Simulation summary

At the PBEsol level, La2PtSi6 (space group Amm2) shows a lattice parameter a of 4.091 Å, a unit-cell edge length b of 3.985 Å, a length of lattice vector c of 22.06 Å, a ρ of 5.922 g/cm^3, a nearest-neighbor distance averaged over all atoms of 2.530 Å and a shortest bond length from La to its first coordination sphere of 3.074 Å.
According to PBE, K3S2O (space group P3) (-0.8% biaxial strain in the (0001) plane) has a lattice parameter a of 8.189 Å, a length of lattice vector c of 5.568 Å, a ρ of 2.028 g/cm^3, a nearest-neighbor distance averaged over all atoms of 2.295 Å, a shortest bond length from K to its first coordination sphere of 2.689 Å and a longest K bond length in the first coordination shell of 2.790 Å.
As measured, SnAs (rock salt, Fm-3m) at ambient pressure has a = 5.725 Å. At the PBEsol level, NaCl-type tin monoarsenide (under an applied pressure of 2 GPa) shows a lattice parameter a of 5.667 Å, a ρ of 7.068 g/cm^3, a nearest-neighbor distance averaged over all atoms of 2.833 Å, a shortest bond length from Sn to its first coordination sphere of 2.833 Å, a longest Sn bond length in the first coordination shell of 2.833 Å and a change in cell volume of -2.541 %.
At the PBEsol level, Y4BiAsO4 (space group C2/m) (-4.5% [010] uniaxial strain) shows a lattice parameter a of 13.60 Å, a unit-cell edge length b of 3.638 Å, a length of lattice vector c of 7.739 Å, a ρ of 6.351 g/cm^3, a nearest-neighbor distance averaged over all atoms of 2.417 Å and a shortest bond length from As to its first coordination sphere of 3.351 Å.
In the lab, LaKO2 (α-NaFeO2 type, R-3m) at ambient pressure shows a density of 4.68 g/cm³ (powder, directly measured, not X-ray density). At the PBEsol level, LaKO2 (space group P63/mmc) (under an applied pressure of 0.5 GPa) shows a lattice parameter a of 3.736 Å, a length of lattice vector c of 14.27 Å, a ρ of 4.043 g/cm^3, a nearest-neighbor distance averaged over all atoms of 2.436 Å, a shortest bond length from La to its first coordination sphere of 2.434 Å and a longest La bond length in the first coordination shell of 2.434 Å.
At the PBEsol level, BaSrHfSnO6 (space group P42/mmc) (-1.5% isotropic strain within the (001) plane) shows a lattice parameter a of 5.716 Å, a length of lattice vector c of 8.325 Å, a ρ of 7.546 g/cm^3, a nearest-neighbor distance averaged over all atoms of 2.200 Å, a shortest bond length from Hf to its first coordination sphere of 2.023 Å and a longest Hf bond length in the first coordination shell of 2.081 Å.
At the PBEsol level, PbRuP2 (space group R3m) (under an applied pressure of 2 GPa) shows a lattice parameter a of 3.838 Å, a length of lattice vector c of 20.19 Å, a ρ of 7.158 g/cm^3, a nearest-neighbor distance averaged over all atoms of 2.328 Å, a shortest bond length from P to its first coordination sphere of 2.218 Å and a longest P bond length in the first coordination shell of 2.255 Å.
According to r2SCAN+D3(BJ), In8Te3Se3S2 (space group Pm) has a lattice parameter a of 7.080 Å, a unit-cell edge length b of 4.103 Å, a length of lattice vector c of 17.16 Å, a ρ of 5.337 g/cm^3, a nearest-neighbor distance averaged over all atoms of 2.664 Å and a conventional unit-cell parameter β of 90.68 degrees.
In experiments on CdBiO2Cl (P21/m), a = 7.588, b = 4.14, c = 6.059 Å (293 K, powder X-ray diffraction, on the paper's own axes). At the PBE+D3(BJ) level, CdBiO2Cl (space group P21/m) (+0.5% [001] uniaxial strain) shows a lattice parameter a of 6.084 Å, a unit-cell edge length b of 4.189 Å, a length of lattice vector c of 7.643 Å, a ρ of 6.752 g/cm^3, a nearest-neighbor distance averaged over all atoms of 2.262 Å and a shortest bond length from Cl to its first coordination sphere of 2.537 Å.
According to PBEsol, MnFeCoNi (space group Pmm2) (-0.8% biaxial strain in the (001) plane) has a lattice parameter a of 2.417 Å, a unit-cell edge length b of 3.447 Å, a length of lattice vector c of 4.910 Å, a ρ of 9.273 g/cm^3, a nearest-neighbor distance averaged over all atoms of 2.400 Å and a shortest bond length from Co to its first coordination sphere of 2.397 Å.
At the rev-vdW-DF2 level, Nb3MoS8 (space group Pmm2) (-1% [001] uniaxial strain) shows a lattice parameter a of 3.299 Å, a unit-cell edge length b of 12.17 Å, a length of lattice vector c of 5.646 Å, a ρ of 4.624 g/cm^3, a nearest-neighbor distance averaged over all atoms of 2.447 Å and a shortest bond length from Nb to its first coordination sphere of 2.459 Å.
At the PBEsol level, Ir4ZnAlB4 (space group C2/m) shows a lattice parameter a of 12.61 Å, a unit-cell edge length b of 2.907 Å, a length of lattice vector c of 6.240 Å, a ρ of 13.55 g/cm^3, a nearest-neighbor distance averaged over all atoms of 2.234 Å and a conventional unit-cell parameter β of 104.3 degrees.
According to LDA, Ba2TiVS6 (space group P-3m1) (-0.75% biaxial strain in the (11-20) plane) has a lattice parameter a of 6.547 Å, a length of lattice vector c of 5.465 Å, a ρ of 4.602 g/cm^3, a nearest-neighbor distance averaged over all atoms of 2.528 Å, a shortest bond length from Ti to its first coordination sphere of 2.379 Å and a longest Ti bond length in the first coordination shell of 2.385 Å.
According to PBEsol, Y2ScInN4 (space group P2/m) (-0.8% biaxial strain in the (001) plane) has a lattice parameter a of 5.698 Å, a unit-cell edge length b of 3.318 Å, a length of lattice vector c of 5.834 Å, a ρ of 6.315 g/cm^3, a nearest-neighbor distance averaged over all atoms of 2.320 Å and a shortest bond length from N to its first coordination sphere of 2.293 Å.
According to PBEsol, Mo2CrN3 (space group P-3m1) (under an applied pressure of 1.5 GPa) has a lattice parameter a of 2.873 Å, a length of lattice vector c of 7.883 Å, a ρ of 8.427 g/cm^3, a nearest-neighbor distance averaged over all atoms of 2.092 Å and a mean distance d_avg of the 6 nearest atoms from the Cr site of 2.026 Å.
At the LDA level, an atomically thin sheet of NiSnO2Cl2 (-0.75% uniaxial strain along the shortest lattice vector) shows a lattice parameter a of 3.309 Å, a unit-cell edge length b of 3.970 Å, a nearest-neighbor distance averaged over all atoms of 2.147 Å, a vertical distance between the top and bottom atoms of 5.166 Å, a shortest bond length from O to its first coordination sphere of 2.013 Å and a longest O bond length in the first coordination shell of 2.198 Å.